With DFT-r2SCAN, we obtain for rock-salt SrO (Fm3̄m, #225) (biaxial ε_∥ = -0.8%, (001) plane) a strain-induced change in total energy of 1.457 meV atom⁻¹ and a mean biaxial stress (tension positive) of -1.737 GPa. With WC, we obtain for Pb1 Se4 Sr3 (P4/mmm, #123) a computed lowest direct band-gap energy E_dir of 1.237 eV. Calculations on ZrTiSe2Te2 (P3m1) (+1% uniaxial strain along [11-20], other dimensions held) with r2SCAN+D3(BJ) yield a min. optical phonon freq. at Γ (imag. as negative) of 23.58 cm^-1. With DFT-r2SCAN, we obtain for Cu1 Ga2 Ta1 (P4/mmm, #123) a formation energy from the elements of -0.2 eV per atom. With PET-OMat-S (machine-learned potential), we obtain for AgCu3Ga2 (P3m1) (remark: without LO-TO splitting) a highest phonon wavenumber at q = 0 (without LO–TO splitting) of 213 cm^-1. With TM, we obtain for Mo1 W3 (P4/mmm, #123) a computed energy gap of 0.0 eV. Calculations on V6NiPt (Pm-3) with WC yield a near-Fermi-level density of states (DOS, window half-width ≈ 0.2 eV) of 1.416 states/eV per atom. With EV93, we obtain for Bi2 Ge1 O5 (Cmc2₁, #36) an average high-frequency dielectric constant of 4.879 and a long-wavelength refractive index n_∞ averaged over polarisation directions of 2.209. With DD-PBE0, we obtain for Ag1 Cs1 K1 Sb1 (P2₁/m, #11) a computed energy gap of 1.7 eV. With N12, we obtain for rock-salt PbTe ([110] axis strained uniaxially by +1.5%) a strain-induced change in total energy of 1.021 meV atom⁻¹ and a uniaxial stress σ (positive in tension) of 0.680 GPa. Calculations on Ca1 Ni1 Se2 (Cmcm, #63) with HSEsol (remark: doubtful) yield a computed lowest direct band-gap energy E_dir of 0.586 eV. Calculations on In2 N1 Ni6 (Fm3̄m, #225) with PET-OMAD-S (machine-learned potential) (remark: without LO-TO splitting) yield a highest phonon wavenumber at q = 0 (without LO–TO splitting) of 573 cm^-1. Calculations on CdIr2Sn2 (P-3m1) (+2% biaxial strain in the (0001) plane) with DFT-r2SCAN yield a near-Fermi-level density of states (DOS, window half-width ≈ 0.2 eV) of 0.442 states/eV per atom and a mean biaxial stress (tension positive) of 3.733 GPa. Calculations on MgPb2S3 (Immm) with DFT-PBEsol (remark: doubtful) yield a hole conductivity effective mass (directional harmonic mean) of 0.257 m_0. With DFT-r2SCAN, we obtain for Au1 Nd2 Si2 Zn1 (P6̄m2, #187) (under 4 GPa) a near-Fermi-level density of states (DOS, window half-width ≈ 0.2 eV) of 1.538 states/eV per atom, a spin polarization P close to the Fermi level of 93.13 % and a largest single-site spin moment (m_max) of 3.084 μB. With PBE0, we obtain for SnGe3Si6 (I-4m2) (-1% uniaxial strain along [110]) a computed lowest direct band-gap energy E_dir of 1.489 eV, a strain-induced change in total energy of 0.791 meV atom⁻¹ and a uniaxial stress σ (positive in tension) of -1.138 GPa. Calculations on Ni1 O1 (R3̄m, #166) ([11̄00] axis strained uniaxially by -1%) with DFT-r2SCAN yield a V/N of 9 Å^3/atom. Experiment gives unstrained Ni1 O1 (Fm-3m) a volume of 9.08 Å³/atom (diffraction). Calculations on Al2 Cu1 Pt2 (P3m1, #156) with HSE12s yield a computed energy gap of 0.0 eV. With DFT-r2SCAN, we obtain for Rb3Cr3SeS5 (Cm) a net magnetization of 0.8 μB per atom. Calculations on Mo1 N6 Ti5 (P6̄2m, #189) with BEEF-vdW yield a formation energy from the elements of -1.2 eV per atom. With DFT-r2SCAN, we obtain for Li2Sr2PSb (P-6m2) an electron effective mass of 0.42 m_0. Calculations on Cd1 Pb4 Te5 (I4/m, #87) with PET-OMat-S (machine-learned potential) yield a B_0 of 40 GPa. Calculations on CaHfN2 (I41/amd) with DFT-PBEsol yield an elastic stiffness coefficient c44 of 43.80 GPa, a Poisson's ratio ν_H in the Hill approximation of 0.289, a polycrystalline longitudinal elastic wave velocity v_l of 6.078 km s⁻¹, a v_t (polycrystal) of 3.312 km s⁻¹ and a Θ_D (elastic) of 472.3 K. Calculations on CaCdZnTe2Se (C2) with DFT-r2SCAN yield a formation energy from the elements of -1.0 eV per atom. Calculations on In2 Sb1 Se1 (P4/mmm, #123) with DFT-PBEsol yield a formation energy from the elements of -0.3 eV per atom. Calculations on Cu1 O2 S1 Si1 (Pmc2₁, #26) (under 4 GPa) with r2SCAN+D3(BJ) yield an a-axis lattice constant of 2.902 Å, a length of lattice vector c of 7.662 Å, a theoretical density of 3.999 g/cm³, a mean NN distance of 1.797 Å, a shortest center-to-vertex distance in the O coordination polyhedron of 1.595 Å and a maximum first-shell O–neighbour separation r_max of 1.659 Å. With MACE-MPA-0 (machine-learned potential), we obtain for Ag1 I4 Li2 Na1 (I4̄2m, #121) (remark: without LO-TO splitting) a highest phonon wavenumber at q = 0 (without LO–TO splitting) of 239 cm^-1. Calculations on ScAlN2 (R3m) (-3% biaxial strain in the (11-20) plane, other dimensions held) with DFT-r2SCAN yield a strain-induced change in total energy of 31.39 meV atom⁻¹ and a mean biaxial stress (tension positive) of -13.83 GPa. With DFT-r2SCAN, we obtain for Nb4 Ti1 (R3̄m, #166) a V/N of 18 Å^3/atom. With DD-RSH-CAM, we obtain for Ga1 I2 In1 Se2 (P1, #1) a computed energy gap of 2.5 eV. With DFT-HSE06, we obtain for Ga1 In1 N4 Zn1 Zr1 (Pm, #6) (remark: without LO-TO splitting) a highest phonon wavenumber at q = 0 (without LO–TO splitting) of 725 cm^-1. Calculations on Cs3 F2 H1 (P3̄m1, #164) with DFT-r2SCAN yield a static k value of 8.